compound & space group & case & expt. & functional & remark & result \\
\hline
CsAg2Cl3 & Immm & - & - & DFT-HSE06 & - & calculated minimum direct energy gap 3.679 eV \\
CdMg2SeTe2 & I-4m2 & - & - & HSEsol & - & calculated minimum direct energy gap 2.189 eV \\
AlP & P4$_2$/mnm & - & AlP (cubic, F-43m): smallest direct gap = 3.6 eV (4.2 K, at Γ point) & DFT-HSE06 & - & calculated minimum direct energy gap 2.599 eV \\
GaAlBP3 & Imm2 & on the lattice of GaAlBAs3 & - & revM06 & - & calculated minimum direct energy gap 3.182 eV \\
Ca$_3$WO$_6$ & C2/m & -1.5% uniaxial strain along [100] & - & N12-SX & - & calculated minimum direct energy gap 4.853 eV \\
rock salt CdS & Fm-3m & +1% uniaxial strain along [110] & unstrained CdS (P63mc): band gap = 2.42 eV (bulk) & sX-LDA & - & calculated minimum direct energy gap 2.141 eV \\
MgV$_2$O$_6$ & C2/m & - & - & optB86b-vdW+U & doubtful: a label or description may not fit the structure that was computed & calculated minimum direct energy gap 3.028 eV \\
Sr2OS & R-3m & on the lattice of Ba2OS & - & DFT-HSE06 & - & calculated minimum direct energy gap 3.224 eV \\
Ga$_3$PAs$_2$ & Imm2 & on the lattice of Al3PAs2 & - & DFT-HSE06 & - & calculated minimum direct energy gap 1.756 eV \\
KNaS & P6$_3$/mmc & - & - & DFT-r2SCAN & - & calculated minimum direct energy gap 2.950 eV \\
Y$_3$Sc$_2$GaN$_6$ & P4/mmm & - & - & DFT-HSE06 & - & calculated minimum direct energy gap 1.185 eV \\
CdAlPSe & R3m & - & - & DFT-PBEsol & - & calculated minimum direct energy gap 1.394 eV \\
K$_2$ThGeSeS$_3$ & Pm & on the lattice of K2ThSnSeS3 & - & HLE17 & - & calculated minimum direct energy gap 2.085 eV \\
ScNbO$_4$ & C2/c & - & ScNbO4 (monoclinic wolframite-type, P2/c): band gap = 4.8 eV (powder, UV-vis diffuse reflectance) & DFT-HSE06 & - & calculated minimum direct energy gap 5.061 eV \\
Zr$_2$TiSe$_6$ & C2/m & - & - & DFT-HSE06 & doubtful & calculated minimum direct energy gap 0.772 eV \\
BeAg2SiS4 & #82 & fixed BeAg2GeS4 cell & - & DD-r²SCANH & - & calculated minimum direct energy gap 3.888 eV \\
HgCd$_5$S$_3$Se$_3$ & P3m1 & - & - & evGW0@r²SCAN & - & calculated minimum direct energy gap 1.225 eV \\
Mg4InNbO8 & F-43m & - & - & DFT-PBEsol & - & calculated minimum direct energy gap 3.095 eV \\
Rb$_2$TlInO$_4$ & P2/m & +2% biaxial strain in the (010) plane, other dimensions held & - & DFT-HSE06 & - & calculated minimum direct energy gap 2.465 eV \\
Sc2InAlN4 & Pm & - & - & GW (G₀W₀@HSE06) & - & calculated minimum direct energy gap 3.364 eV \\
NaGaH$_4$ & Cmcm & - & - & DD-RSH-CAM & - & calculated minimum direct energy gap 8.151 eV \\
MgHg2Zn3Se6 & P3m1 & - & - & DFT-HSE06 & - & calculated minimum direct energy gap 1.141 eV; directionally averaged hole effective mass (harmonic mean) 0.327 m_0 \\
GeF$_4$ & I-43m & at 2 GPa & - & vdW-DF3-opt1 & - & calculated minimum direct energy gap 5.192 eV \\
Ag$_2$HgGeS$_3$Te & Cm & -1.5% biaxial strain in the (001) plane & - & DFT-r2SCAN & - & calculated minimum direct energy gap 0.364 eV \\
ZnO & I4cm & -3% biaxial strain in the (110) plane & unstrained ZnO (P63mc): band gap = 3.2 eV (bulk) & DD-r²SCANH & - & calculated minimum direct energy gap 3.367 eV \\
zinc-blende GaAs & F-43m & +3.6% uniaxial strain along [111] & unstrained GaAs (cubic, F-43m): band gap = 1.35 eV & DFT-HSE06 & - & calculated minimum direct energy gap 1.024 eV; total energy per atom referenced to zero strain 12.37 meV per atom; uniaxial stress σ (positive in tension) 4.856 GPa \\
CdAs$_2$ & I4$_1$22 & -1.5% biaxial strain in the (110) plane & - & rSCAN & - & calculated minimum direct energy gap 1.215 eV \\
MgPt$_3$O$_6$ & Cmmm & - & - & MN15 & - & calculated minimum direct energy gap 3.348 eV \\
Ca$_4$GeSe$_5$ & I4 & - & - & DFT-r2SCAN & - & calculated minimum direct energy gap 2.656 eV \\
InNbO4 & Pnc2 & -1.2% biaxial strain in the (001) plane & - & rMS-RPBEl & - & calculated minimum direct energy gap 3.702 eV \\
epsilon-FeSi & - & +3% biaxial strain in the (001) plane & unstrained FeSi (P213): smallest direct gap = 0.08 eV (single crystal, 4.2 K, infrared reflectivity and THz spectroscopy) & HSE12 & doubtful: the k-points may have missed a band edge, or a crossing of bands & calculated minimum direct energy gap 1.977 eV \\
ordered In$_{0.25}$Ga$_{0.25}$Al$_{0.5}$P & Cm & -4.5% biaxial strain in the (001) plane, other dimensions held & - & MS1 & - & calculated minimum direct energy gap 2.093 eV \\